According to MS1, a neutral Ge-on-Si antisite in MoGeSi [P4/nmm] (24-atom cell) has a density of states within about 0.4 eV of the Fermi level of 0.129 states/eV per atom.

At the HSE06 level, a neutral Si-on-P antisite in NiSiP2 [P-4m2] (32-atom cell) shows a density of states within about 0.4 eV of the Fermi level of 0.281 states/eV per atom.

At the MS-PBEl level, the Pt_Cu defect in monoclinic Co3CuAl4 [P2/m] (1 in every 4 substituted) shows a density of states within about 0.4 eV of the Fermi level of 0.453 states/eV per atom.

At the r2SCAN level, the neutral Au_i defect in tetragonal Yb5Au3 [I4/mcm] (calculated in a cell of 32 atoms) (remark: doubtful) shows a density of states within about 0.4 eV of the Fermi level of 6.081 states/eV per atom.

According to BEEF-vdW, Au substituting for Pt (site 2 of 2) in V5Pt4Pd [P4/mmm] (12.5% Au) has a density of states within about 0.4 eV of the Fermi level of 1.016 states/eV per atom.

According to PBEsol, the Al_B defect in tetragonal YMn2B2 [I4/mmm] (1 in every 10 substituted) has a density of states within about 0.4 eV of the Fermi level of 0.796 states/eV per atom, a spin polarisation near the Fermi level of 21.63 %, a net spin moment of the cell of 10.81 μB and a largest spin moment on one atom of 1.181 μB.

According to r2SCAN+D3(BJ), the neutral Ti_Ga defect in cubic Ti3Ga [Pm-3n] (calculated in a cell of 32 atoms) has a density of states within about 0.4 eV of the Fermi level of 1.183 states/eV per atom.

At the HSE06 level, monoclinic Sr2Mn3As2O2 [C2/m] shows a density of states within about 0.4 eV of the Fermi level of 0.120 states/eV per atom, a spin polarisation near the Fermi level of -25.12 % and a largest spin moment on one atom of 4.532 μB. Experimentally, Sr2Mn3As2O2 (I4/mmm) has an ordered moment of 3.4 μB (for Mn in the Mn₂As₂ layers, at 4 K, by neutron diffraction).

At the PBEsol level, Hf substituting for Sc in NiAs-type ScTe [P63/mmc] (1 in 24) shows a density of states within about 0.4 eV of the Fermi level of 0.782 states/eV per atom.

At the BEEF-vdW level, Pt substituting for Pd (next to 12 Pd) in WPd4 [R-3m] (1 in 28) shows a density of states within about 0.4 eV of the Fermi level of 1.124 states/eV per atom.

At the r2SCAN level, tetragonal U2Ir2Tl [P4/mbm] shows a density of states within about 0.4 eV of the Fermi level of 1.281 states/eV per atom, a spin polarisation near the Fermi level of 49.62 % and a largest spin moment on one atom of 1.841 μB.

At the PBEsol level, cubic Cu3Ga [Pm-3m] shows a density of states within about 0.4 eV of the Fermi level of 0.299 states/eV per atom.

According to HSE06, the Fe_Ga defect in rocksalt gallium monotelluride (1 in every 27 substituted) (remark: doubtful) has a density of states within about 0.4 eV of the Fermi level of 0.328 states/eV per atom.

At the v2-sregTM level, the neutral Al_Ca defect in trigonal Ca3AuAl3Ge2 [P31m] (calculated in a cell of 27 atoms) shows a density of states within about 0.4 eV of the Fermi level of 0.255 states/eV per atom.

At the r2SCAN level, rhombohedral TiTa3Nb2Ge3 [R3] shows a density of states within about 0.4 eV of the Fermi level of 0.487 states/eV per atom, an elastic constant C11 of 167.6 GPa, an elastic constant C12 of 137.5 GPa, an elastic constant C13 of 139.3 GPa, an elastic constant C33 of 256.1 GPa and an elastic constant C44 of 65.94 GPa.

At the vdW-DF-cx level, tetragonal CrCo2Zn2 [I4/mmm] shows a density of states within about 0.4 eV of the Fermi level of 0.759 states/eV per atom.

At the optB88-vdW level, trigonal Ta10Ge7 [P-31m] shows a density of states within about 0.4 eV of the Fermi level of 0.466 states/eV per atom.

At the OFR2 level, the Zr_Ca defect in trigonal CaLaAl2Si2 [P-3m1] (1 in every 4 substituted) shows a density of states within about 0.4 eV of the Fermi level of 0.370 states/eV per atom.

At the vdW-DF-cx level, monoclinic AuSn3 [C2] shows a density of states within about 0.4 eV of the Fermi level of 0.447 states/eV per atom.

At the MS1 level, the neutral Va_Sb defect (site 3 of 5) in rhombohedral Sb10Se3 [R-3m] (calculated in a cell of 52 atoms) shows a density of states within about 0.4 eV of the Fermi level of 0.239 states/eV per atom.

According to r2SCAN-L, orthorhombic Pd3Au2Mg [Cmmm] has a density of states within about 0.4 eV of the Fermi level of 0.423 states/eV per atom.

According to optB88-vdW, monoclinic barium iridium trioxide [C2/c] has a density of states within about 0.4 eV of the Fermi level of 0.601 states/eV per atom.

According to SOGGA11, the Sr_Ca defect in orthorhombic Ca2AgGa6Sn [C222] (1 in every 6 substituted) has a density of states within about 0.4 eV of the Fermi level of 0.232 states/eV per atom.

At the optB86b-vdW level, the Pt_Co defect in tetragonal Ru3CoAl4 [P4/mmm] (1 in every 4 substituted) shows a density of states within about 0.4 eV of the Fermi level of 0.655 states/eV per atom.

At the WC level, tetragonal SrCaMg8Ge6 [I4/mmm] shows a density of states within about 0.4 eV of the Fermi level of 0.196 states/eV per atom and an energy of mixing from SrMg4Ge3 and CaMg4Ge3 in the P4/mmm structure of 0.891 meV/atom.

At the PBEsol level, the Ge_Si defect in trigonal Hf3IrAl3Si2 [P31m] (1 in every 6 substituted) shows a density of states within about 0.4 eV of the Fermi level of 0.574 states/eV per atom.

At the HSE06 level, SnGe2 [Cmcm] shows a density of states within about 0.4 eV of the Fermi level of 0.127 states/eV per atom.

According to rMS-RPBEl, the neutral Va_C defect (next to 6 Hf) in rhombohedral Hf3Zr2C4N [R-3m] (calculated in a cell of 30 atoms) has a density of states within about 0.4 eV of the Fermi level of 0.204 states/eV per atom.

According to r2SCAN, the neutral Zn_i defect in tetragonal ZnNi2Se4 [I41/amd] (calculated in a cell of 28 atoms) (remark: doubtful: a label or description may not fit the structure that was computed) has a density of states within about 0.4 eV of the Fermi level of 0.601 states/eV per atom.

According to MS-PBEl, orthorhombic ordered Hf0.5Ti1.5Ge [Fmm2] has a density of states within about 0.4 eV of the Fermi level of 0.923 states/eV per atom.

According to PBEsol, the neutral C_Si defect (site 1 of 3) in tetragonal Si6C5Ge [P-4m2] (calculated in a cell of 48 atoms) (remark: doubtful: the cells may differ in a second way, such as a distortion that only some of them made, so their differences needn't come from the stated change) has a density of states within about 0.4 eV of the Fermi level of 0.104 states/eV per atom.

At the PBEsol level, the Sb_Si defect (next to 1 Mo, 5 Si and 4 W) in tetragonal TaW2Mo2Si10 [I4/mmm] (x_Sb = 5%) shows a density of states within about 0.4 eV of the Fermi level of 0.191 states/eV per atom.